Task: estimate the HSE06 result for Fe$_4$Co$_5$ (I4/mmm) (in the unit cell of Fe$_4$Pd$_5$) (remark: doubtful: it relaxed to a cell whose proportions differ from the given one's by over 8%).
Answer: N(E) within ~0.2 eV of E$_F$ 0.325 states/eV per atom, spin polarization near the Fermi level -27.76 % and largest single-site spin moment (m$_{max}$) 3.419 Bohr magnetons

Q: What does HSE06 give for LaTiPt$_2$Ga (I$\bar{4}$m2)?
A: The N(E) within ~0.2 eV of E$_F$ is 0.660 states/eV per atom.

Q: What does PBEsol give for BaSr2HfSn2O9 (P3m1) (remark: without LO-TO splitting)?
A: The highest phonon wavenumber at q = 0 (without LO–TO splitting) is 817 cm⁻¹.

Q: What does HSE06 give for In2BNAs2 (P3m1)?
A: The elastic stiffness constant C$_{33}$ is 209.1 GPa, the elastic stiffness constant C$_{44}$ is 25.60 GPa, the ν$_H$ is 0.326, the speed of sound (longitudinal, polycrystalline) is 4.690 km s⁻¹, the aggregate shear-wave velocity V$_S$ is 2.384 km s⁻¹ and the Debye temperature from elastic wave velocities is 298.6 K.

Task: estimate the r2SCAN+D3(BJ)-ATM result for KYS$_2$ (R$\bar{3}$m).
Answer: static relative permittivity 10.6

Task: estimate the PBEsol result for ordered Hf$_{0.5}$Ti$_{0.5}$Se$_2$ (Pmn2$_1$).
Answer: incompressibility 39 GPa

Task: estimate the vdW-DF-C09 result for CsNaHgS$_2$ (I$\bar{4}$m2).
Answer: average electron effective mass 0.20 m_e

Q: What does PBEsol give for ordered AlAs$_{0.2}$Sb$_{0.8}$ (I$\bar{4}$) (remark: without LO-TO splitting)?
A: The highest phonon wavenumber at q = 0 (without LO–TO splitting) is 327 cm⁻¹.

Task: estimate the PBEsol result for ordered Mg$_{0.4}$Cd$_{0.2}$Zn$_{0.4}$Se (R3m).
Answer: average electron effective mass 0.11 m_e

Q: What does PBEsol give for scheelite-type LaAsO$_4$ (remark: without LO-TO splitting)?
A: The highest phonon wavenumber at q = 0 (without LO–TO splitting) is 801 cm⁻¹.

Q: What does PBEsol give for NiSi (Fm$\bar{3}$m)?
A: The volume is 12.8 Å^3/atom.
In experiments on NiSi (Pnma), the volume is 12.09 Å³/atom (diffraction).

Q: What does LDA give for KNaSnPbBr$_6$ (R3)?
A: The average electron effective mass is 0.59 m_e.